DFT results

CuGaSSe in P3m1 (+1% biaxial strain in the (11-20) plane) was studied in DFT-PBE, where its strain normal to the (11-20) plane equals -1.028 %.

Within DFT-PBEsol, SnMoS₄ in Imma (at p = 0.5 GPa) is found to have a volume of 22 Å³/atom.

Within DFT (LDA), CuFeSeTe in Pmm2 ((001)-plane biaxial strain: -0.8%) is found to have a largest spin moment on one atom of 2.815 μB.

BaSrTi₂O₆ in Pm (+1.5% [100] uniaxial strain) was studied in DFT-PBE (remark: doubtful), where its hole mass (harmonic mean over directions) equals 1.262 m_e.

Na4LiF5 in I4/mmm was studied in DFT-PBE, where its lattice constant a equals 3.273 Å, its lattice constant c equals 22.82 Å, its density equals 2.635 g/cm³, its mean distance to the nearest neighbour equals 2.213 Å, its shortest distance from Li to its first shell of neighbours equals 2.108 Å and its longest distance from Li to its first shell of neighbours equals 2.314 Å.

Within DFT (r2SCAN), In2Sb2Se3Te3 in Imm2 is found to have a volume of 28 Å³/atom.

TiSn in P3̄m1 was studied in DFT-PBE, where its density equals 5.660 g/cm³, its mean distance to the nearest neighbour equals 2.773 Å, its lattice constant a equals 4.409 Å, its lattice constant c equals 5.806 Å and its mean distance from the Ti site to its 4 nearest neighbours equals 2.849 Å.

Within DFT (LDA), CuZn₂ScSe₄ in I4̄2m is found to have a bulk modulus of 71 GPa.

Within PET-OMat-S (machine-learned potential), InGa₂N₃ in P3m1 is found to have a lowest optical phonon at the zone centre (negative if imaginary) of 89.65 cm⁻¹.

A sheet of InScSTe2 was studied in DFT-PBEsol, where its calculated smallest direct gap equals 1.163 eV.

Within DFT-PBEsol, Ti2CN in C2/m (C2/m order) is found to have a density of states within about 0.4 eV of the Fermi level of 0.311 states/eV per atom.

TiTaWN3 in Pm (at 1.5 GPa) was studied in r²SCAN+rVV10, where its calculated band gap equals 0.0 eV.

Within vdW-DF-C09, CdHgZn₂Te₄ in R3m is found to have a mean electron effective mass of 0.04 m_e.

Within DFT-PBEsol, Pt₂Ni₅ in R3̄m (ferromagnetically ordered) is found to have a formation energy of 0.0 eV/atom.

As measured, KLuS2 (R-3m) has a = 3.947 Å. KLuS₂ in R3̄m was studied in DFT (r2SCAN), where its lattice constant a equals 3.952 Å, its lattice constant c equals 21.91 Å, its density equals 4.678 g/cm³, its mean distance to the nearest neighbour equals 2.821 Å, its shortest distance from K to its first shell of neighbours equals 3.167 Å and its longest distance from K to its first shell of neighbours equals 3.167 Å.

Within DFT-PBE, WSe₃ in P4̄2₁m (remark: without LO-TO splitting) is found to have a highest zone-center phonon frequency of 345 cm-1.

In experiments on unstrained Sb2Te3 (R-3m), the hole mass is 0.34 m_e (300 K). Sb₂Te₃ in Pnma (-2.4% [001] uniaxial strain) was studied in PBE+D3(BJ) (remark: doubtful: the gap is so narrow that the bands may be inverted), where its hole mass (harmonic mean over directions) equals 0.557 m_e.

As measured, unstrained CdS (sphalerite, F-43m) has a band gap of 2.42 eV (298 K). Within HSE06@PBE, CdS in P6₃mc ((101̄0)-plane biaxial strain: +1.5%) is found to have a calculated smallest direct gap of 1.939 eV.

Measurements on Ta (Im-3m) find a shear modulus of 68.6 GPa (bcc), a Young's modulus of 185.7 GPa (bcc), a C11 of 267 GPa (single crystal, 300 K) and a C12 of 158 GPa (bcc, single crystal). Ta in Im-3m was studied in revPBE, where its density of states within about 0.2 eV of the Fermi level equals 1.357 states/eV per atom, its mean Fermi velocity equals 5.823 10⁵ m/s, its shear modulus (Hill average) equals 63.90 GPa, its Young's modulus (Hill average) equals 172.9 GPa, its elastic constant C11 equals 264.4 GPa and its elastic constant C12 equals 162.6 GPa.

Within PBE+D3(BJ), Al₂TeSe in R3m (with the lattice vectors of Ga₂TeSe) is found to have a mean distance to the nearest neighbour of 2.552 Å and a mean distance from the Al site to its 4 nearest neighbours of 2.568 Å.

MgZn₂S₂Se in Imm2 was studied in GLLB-SC, where its calculated band gap equals 3.8 eV.

Within DFT-PBE, MgRhGe₃ in I4mm is found to have a density of states within about 0.2 eV of the Fermi level of 0.324 states/eV per atom.

Within r²SCAN+rVV10, CoCuAl₂ in P4/mmm is found to have a density of states within about 0.2 eV of the Fermi level of 0.440 states/eV per atom and a mean Fermi velocity of 4.560 10⁵ m/s.

Heusler compound CrRu₂Si was studied in DFT-PBE (remark: not the ground state), where its mean Fermi velocity equals 1.256 10⁵ m/s and its largest spin moment on one atom equals 2.129 μB.

Within PET-OMat-S (machine-learned potential), Au2AlSn in P-6m2 (-2.25% uniaxial strain along [0001]) is found to have a lowest optical phonon at the zone centre (negative if imaginary) of 36.30 cm⁻¹.

Within DFT (r2SCAN), Mg₂Cd₄S₃Se₃ in P3m1 is found to have a calculated band gap of 1.5 eV.

A 2D form of BiSbSeTe₂ was studied in HSE06@PBE (remark: doubtful), where its ionization energy equals 5.3 eV.

Within WC, Zr₂Cr₂WRe in C2/m (with the lattice vectors of Zr₂V₂WRe) is found to have a density of states within about 0.2 eV of the Fermi level of 0.614 states/eV per atom.

RuPt₂Te₆ in C2/m was studied in DFT (r2SCAN) (remark: doubtful: it includes the strain energy of another functional's geometry), where its formation energy equals -0.4 eV/atom.

Ge₃Si in P3m1 ((0001)-plane biaxial strain: -3%) was studied in DFT-PBE, where its strain normal to the (0001) plane equals 0.951 %.

HfSiC₂ in P3m1 was studied in PET-OMat-S (machine-learned potential), where its bulk modulus equals 164 GPa.

Experimentally, unstrained InTe (Fm-3m) has a volume of 29.22 Å³/atom (diffraction). InTe in C2/m (-1.5% biaxial strain in the (001) plane) was studied in PBE+D3(BJ), where its volume equals 31 Å³/atom.